Crystal; Space group; Case; measured; Functional; Remark; Result
Cd4SSe3; Pm; neutral Se vacancy (site 2 of 6), 32-atom cell; -; HSE06; -; "calculated width of the largest electronic gap close to E_F 1.829 eV; calculated HOMO-LUMO gap 1.829 eV"
Li2HfZr3N6; Cm; -; -; HSE06; -; calculated band gap 2.8 eV
Zr3RhCu2Al3; P-62m; -; -; MS-PBEl; doubtful: it includes the strain energy of another functional's geometry; formation energy per atom -0.6 eV per atom
AgSn2Bi (001) surface; Cmcm; t_film = 12.8 Å; -; GAM; -; calculated band gap 0.0 eV
thoreaulite (Ta2SnO6); -; Sc substituting for Ta (Sc(Ta)), site fraction 1/8; -; r2SCAN+rVV10; doubtful: it includes the strain energy of another functional's geometry; substitutional energy 1.1 eV
Sc5AuAl4 (110) surface; P4/mmm; t_film = 4.8 Å; -; HSE06; -; electronic density of states near the Fermi level (within about 0.2 eV) 0.638 states/eV per atom
ZrGe2O6; -; thin film exposing the (10-11) face, ~12 Å thick, indexed on the ordered crystal's axes; -; HSEsol+SOC; -; EA 3.4 eV
Ca2CdSb2 (110) surface; Pnma; t_film = 7.7 Å; -; HSE06; -; E_surf 0.8 J/m^2
Sc4PSe2S; P2/m; Te substituting for S (Te(S)), site fraction 1/4; -; HSE06; -; substitutional energy 2.1 eV
TaCu (001) surface; P4/nmm; t_film = 15.1 Å; -; AM05; -; electronic density of states near the Fermi level (within about 0.2 eV) 1.047 states/eV per atom
BaCaCdPAs; Cmc21; -; -; PBEsol; -; formation energy per atom -1.0 eV per atom
wurtzite gallium(III) arsenide; -; Bi substituting for As (Bi(As)), site fraction 1/24; undoped GaAs (phase not stated): band gap = 1.42 eV (crystalline material); r2SCAN; -; "calculated width of the largest electronic gap close to E_F 0.792 eV; calculated HOMO-LUMO gap 0.792 eV"
SrNi3Si2; P63/mmc; neutral Ni antisite on the Si site (Ni(Si)), periodic cell with 36 atoms; -; MS-B86bl; -; electronic density of states near the Fermi level (within about 0.4 eV) 0.507 states/eV per atom
InGa4P5; I-4m2; -; -; PBEsol; without LO-TO splitting; highest Γ-point phonon frequency 374 cm^-1
HfTi4MoN6 (100) surface; C2/m; t_film = 9.1 Å; -; PBEsol; -; WF 3.5 eV
RuNi2Cu; Cm; Pt substituting for Cu (Pt(Cu)), site fraction 1/9; -; GAM; doubtful; total spin moment per cell 17.1 μB
MgFe6Ge4; R-3m; -; -; MACE-MPA-0 (machine-learned potential); -; wavenumber of the lowest-lying optical phonon at the Brillouin zone centre (negative if imaginary) 62.46 cm^-1
GeSi7; P2/c; -; -; r2SCAN; -; "a-axis length 7.732 Å; b lattice parameter 5.466 Å; cell length c 8.642 Å"
Pd12Ag3Cu; P4/mmm; neutral Pd vacancy defect (v(Pd)) (site 3 of 5), periodic cell with 32 atoms; -; PBEsol; -; electronic density of states near the Fermi level (within about 0.4 eV) 1.016 states/eV per atom
sodium monophosphide; P212121; -; volume = 21.60 Å³/atom (diffraction); r2SCAN; -; mean atomic volume 21 Å^3/atom
RuB2; Pmmn; V substituting for Ru, 1 in 8; -; r2SCAN+D3(BJ); -; substitutional energy -1.0 eV
rhombohedral ScCuO2; -; Hf substituting for Cu (Hf(Cu)), site fraction 1/7; -; LDA; doubtful; "total spin moment per cell 0.012 μB; largest on-site spin moment 0.004 μB"
Hf2ZrTiSi8; C222; neutral Si vacancy defect (v(Si)) (next to 2 Hf, 9 Si, 1 Ti and 2 Zr), 24-site supercell, all Δμ = 0 relative to the elemental phases; -; PBEsol; -; formation energy E_f 2.6 eV
KRb2Tl3I6; C2/m; -; -; PBEsol; doubtful: it relaxed to a cell whose proportions differ from the given one's by over 8%; calculated band gap 2.9 eV